Computed values

formula & space group & system & theory & computed band gap E$_{g}$ [eV] & experimental value \\
\hline
InAuNiPd & Pmmm & - & HSE03 & 0.00 & - \\
θ-manganese mononitride & I4/mmm & +2.4% isotropic strain within the (001) plane & rev-vdW-DF2+SOC & 0.00 & - \\
SBr & Aea2 & under an applied pressure of 4 GPa & rVV10 & 1.15 & - \\
K$_{3}$Br$_{2}$Cl & Cmcm & - & HSE06 & 5.72 & - \\
KHF & C2/m & - & HSE06 & 8.13 & - \\
NiLaSb & P6$_{3}$/mmc & - & r2SCAN & 0.00 & - \\
PtHf$_{4}$S$_{6}$Se$_{4}$ & P3m1 & - & HSE06+D3(BJ) & 1.02 & - \\
RuNbAs & F$\bar{4}$3m & lattice parameters set to NbRuSb values & PBEsol & 0.38 & - \\
L1₁-ordered CuPt & - & under an applied pressure of 6 GPa & TPSS & 0.00 & - \\
Hg$_{2}$BeMgS$_{4}$ & I$\bar{4}$2m & - & r2SCAN & 1.50 & - \\
ZnMg$_{5}$Te$_{6}$ & P$\bar{3}$1m & - & r2SCAN & 0.31 & - \\
GeSnS3Te & P3m1 & -0.5% biaxial strain in the (0001) plane & HSE06+D3(BJ) & 0.00 & - \\
B$_{2}$NP & I$\bar{4}$2d & -3.6% biaxial strain parallel to (001), zero out-of-plane strain & HSE06 & 3.11 & - \\
Cu2ZnBr4 & P-42m & - & DD-RSH-CAM & 4.53 & - \\
Nb$_{2}$O$_{2}$IBr$_{3}$ & P1 & - & HISS & 2.12 & - \\
Zn$_{2}$MgO$_{3}$ & P3m1 & under an applied pressure of 15 GPa & PBE0 & 3.91 & Zn2MgO3 (alloy, P63mc): band gap = 3.99 eV (film, optical transmission) \\
Hf$_{2}$PTe$_{2}$ & C2/m & - & HSE06+D3(BJ) & 0.00 & - \\
Rb5AuI4 & I4/mmm & +1% biaxial strain in the (001) plane & optPBE-vdW & 3.08 & - \\
CdZn3Se4 & P3m1 & on the lattice of CdZn3S4 & HISS+SOC & 2.65 & CdZn3Se4 (alloy, F-43m): band gap = 2.46 eV (film, 15 K, photoluminescence) \\
Fe$_{9}$Ge & C2/m & under an applied pressure of 10 GPa & HISS & 0.00 & - \\
KNaZn2P2 & P4mm & on the lattice of RbNaZn2P2 & B3PW91 & 1.56 & - \\
AgRhMg$_{4}$ & P4/mmm & - & AM05 & 0.00 & - \\
CaCdZn2Te4 & P-4m2 & - & HSE06 & 1.93 & - \\
Zn$_{3}$HgTe$_{2}$S$_{2}$ & Cm & - & DSH & 1.40 & - \\